| Crystal | Space group | Case | Functional | Result | observed |
|---|---|---|---|---|---|
| La₂NiAlO₆ | P4/mmm | - | PET-OMat-S (machine-learned potential) | B0 174 GPa | - |
| MnFe2 | Fmmm | -1.5% biaxial strain in the (001) plane | GGA-PBEsol | atomic volume 10.5 Å^3/atom | - |
| LiNbO3 | Amm2 | - | r²SCAN | atomic volume 12.4 Å^3/atom | LiNbO3 (R3c): volume = 10.62 Å³/atom (293 K, diffraction) |
| Al₂InGaO₆ | P-3m1 | +2.25% uniaxial deformation along [0001] | DFT-LDA | hole effective mass mh* harmonically averaged over directions 1.711 m_e; strain-induced change in total energy 4.446 meV/atom; uniaxial stress (tension positive) 6.636 GPa | - |